RPA@r²SCAN run on Ta₂Pb (I4/mmm) finished: ΔHf = 0.23 eV per atom
PBEsol run on TaCoIr (Pmm2) finished: average DOS within approximately ±0.4 eV of the Fermi level = 0.612 states/eV per atom, ΔE vs. Pmmm order = 10.49 meV/atom
MACE-MPA-0 (machine-learned potential) run on ScIrRuB₂ (I-4m2) finished: mean atomic volume = 12.2 Å^3/atom
PBEsol run on Cd₂HgSeTe₂ (Imm2), lattice fixed to that of Pb₂HgSeTe₂ (remark: doubtful: a control may not isolate what it is meant to, or may not be quite as described) finished: average DOS within approximately ±0.2 eV of the Fermi level = 0.560 states/eV per atom
PBEsol run on Magnéli phase V₈O₁₅, under uniaxial strain of +1.5% in the [010] direction finished: mean atomic volume = 9.8 Å^3/atom; vs experimental value: unstrained V8O15 (P-1): volume = 9.90 Å³/atom (diffraction)
r2SCAN run on CaLaIrZn (Amm2), under uniaxial strain of -2.25% in the [001] direction finished: mean atomic volume = 24.3 Å^3/atom
HSE06 run on AgCu₂Sn₄ (C2/m) finished: mean atomic volume = 21.3 Å^3/atom
PET-MAD-S 1.6+D3(BJ) (machine-learned potential) run on Cu₄Cd₂HfSnS₈ (Amm2), under uniaxial strain of -1.6% in the [100] direction finished: mean atomic volume = 20.6 Å^3/atom